DFT-HSE06 predicts that a thin film exposing the (110) face of CaMgY2 (slab thickness of about 8 Å, indexed in the ordered cell, Ca atoms nearest the surface replaced with Ba) has a work function Φ of 2.6 eV. DFT-HSE06 gives a neutral P vacancy in Sr4SnP in P4/mmm (24-atom cell) a DOS near EF (about ±0.4 eV) of 0.423 states/eV per atom. DFT-r2SCAN gives Mn6CN2 in P-31m, No. 162 a length of lattice vector a of 4.881 Å and a unit-cell parameter c of 4.387 Å. r²SCAN+SOC predicts that the (100) surface plane of Pb2HgS3 in C2/m, No. 12 (12.0 Å thick film) has an electron affinity χ of 3.6 eV. HSE06+D3(BJ) gives an I-for-S substitution (next to 1 Hf and 2 Sn) in HfSn3S2Se6 in Pm, No. 6 (1 of 4 replaced) (remark: doubtful: it includes the strain energy of another functional's geometry) a ΔE_sub of 0.0 eV. r²SCAN+SOC predicts that a neutral Cu antisite on the Ge site in CuTiGe in P63mc, No. 186 (relative to the pure elements, supercell of 36 atoms) (remark: doubtful: it includes the strain energy of another functional's geometry) has a ΔEf of 0.9 eV. r²SCAN+SOC predicts that the (010) surface plane of CaAu3Sn3 in P21/m, No. 11 (4.7 Å thick film) has a work function Φ of 3.2 eV. DFT-r2SCAN predicts that an Au-for-Ru substitution (site 3 of 3) in Mo2Ru5 in R-3m, No. 166 (20% Au-doped) has a DOS near EF (about ±0.4 eV) of 0.907 states/eV per atom. As measured, SrS2 (C2/c) has a band gap of 2.47 eV (nanostructure, diffuse reflectance). DFT-PBEsol gives the (010) surface of SrS2 in C2/c (11.2 Å film) a calculated VBM–CBM gap of 1.2 eV. DFT (LDA) predicts that the (001) surface plane of MgSnSi2O6 in C2/c, No. 15 (5.1 Å thick film) (remark: doubtful: it includes the strain energy of another functional's geometry) has a surface energy per unit area of 0.8 J/m². PET-OMat-S (machine-learned potential) predicts that ScBiS3 in P21/m, No. 11 has a bulk modulus B of 32 GPa. HISS predicts that the (11-20) surface plane of CaHgBr2 in R-3m, No. 166 (6.2 Å thick film) has an electron affinity χ of 2.0 eV. DFT-PBEsol predicts that the (10-10) surface plane of Ca2Cu3Zn in P63/mmc, No. 194 (4.6 Å thick film) has a work function Φ of 2.6 eV. When undoped Ga2S3 (Cc) is measured, the band gap is 2.8 eV. DFT-HSE06 gives Hf substituting for Ga (site 2 of 2) in monoclinic Ga2S3 in Cc (1 in 12) a calculated widest band gap in the vicinity of the Fermi level of 1.988 eV, a calculated gap between the highest occupied and lowest unoccupied levels of 0.562 eV, a cell spin magnetic moment of 1 Bohr magnetons and a maximum local spin moment of 0.306 Bohr magnetons. DFT-HSE06 predicts that the (11-20) surface of RaSb2O6 in P-31m (8.0 Å film) has an electron affinity χ of 4.0 eV. DFT (LDA) gives the (100) surface plane of ordered Mg0.2Zn0.8Se in I-4, No. 82 (13.5 Å thick film) an electron affinity χ of 4.8 eV. DFT-r2SCAN gives a neutral La antisite on the Rh site in La4Rh3 in I-43d, No. 220 (cell size N_atoms = 28) a DOS near EF (about ±0.4 eV) of 0.734 states/eV per atom. SCAN+rVV10 gives a Se-for-S substitution (site 1 of 3) in Cu2GeS3 (copper germanium sulfide) in Fdd2, No. 43 (1 of 12 replaced) (remark: doubtful: it includes the strain energy of another functional's geometry) a ΔE_sub of 0.5 eV. r²SCAN+SOC predicts that the (001) surface plane of TaPd2 in I4/mmm, No. 139 (4.2 Å thick film) has a surface energy per unit area of 2.2 J/m². DFT-r2SCAN gives Hf2Ni2GaBi in I-42d, No. 122 a ΔEf of -0.5 eV atom⁻¹. DFT (LDA) gives the (100) surface plane of Ta2Ni3 in P4/nmm, No. 129 (9.4 Å thick film) a DOS near EF (about ±0.2 eV) of 0.898 states/eV per atom. PBEsol+D3(BJ) predicts that a neutral Hg self-interstitial in ordered Mg0.25Cd0.5Hg0.25S in Pm, No. 6 (relative to the pure elements, supercell of 32 atoms) (remark: doubtful: it includes the strain energy of another functional's geometry) has a ΔEf of 1.7 eV. PET-OMAD-S (machine-learned potential) predicts that Nb substituting for Sc (site 1 of 3) in Sc7P3 in P63mc (1 in 28) has a ΔE_sub of -0.1 eV. DFT-HSE06 predicts that the (101) surface plane of Nb4NiAs in P4/mcc, No. 124 (3.9 Å thick film) (remark: doubtful: it includes the strain energy of another functional's geometry) has a surface energy per unit area of 2.0 J/m². DFT (LDA) gives a neutral P-site vacancy in pyrite platinum diphosphide (24-site supercell, μ_P at the P-rich limit) (remark: doubtful: it includes the strain energy of another functional's geometry) a ΔEf of 4.1 eV. r²SCAN+rVV10 gives an Ag-for-Ni substitution (12-fold site) in Ni5InP in P4/mmm, No. 123 (1 of 20 replaced) a ΔE_sub of 0.8 eV. DFT-PBEsol predicts that a Cd-for-Al substitution in RuCu3Al8 in Pm-3m, No. 221 (1 of 32 replaced) has a DOS near EF (about ±0.4 eV) of 0.384 states/eV per atom. DFT-PBEsol gives the (110) surface plane of Nb2Rh3Zn in P4/mmm, No. 123 (8.1 Å thick film) a work function Φ of 4.6 eV. HISS predicts that a vanadium-for-Hf substitution in HfAg3S4 in P-43m, No. 215 (1 of 4 replaced) has a DOS near EF (about ±0.4 eV) of 0.483 states/eV per atom. SG4 predicts that a neutral Zr-site vacancy in HfZr2B6 in P-31m, No. 162 (cell size N_atoms = 27) has a DOS near EF (about ±0.4 eV) of 0.184 states/eV per atom. PBE0-1/3 predicts that a neutral Zn antisite on the S site (site 1 of 3) in ordered ZnS0.5Se0.5 in Pmm2, No. 25 (cell size N_atoms = 24) (remark: doubtful) has a cell spin magnetic moment of 0.250 Bohr magnetons and a maximum local spin moment of 0.035 Bohr magnetons. DFT-HSE06 gives a neutral Nb-site vacancy (site 1 of 2) in Ta4Nb2TiC7 in Cm, No. 8 (cell size N_atoms = 42) a DOS near EF (about ±0.4 eV) of 0.228 states/eV per atom.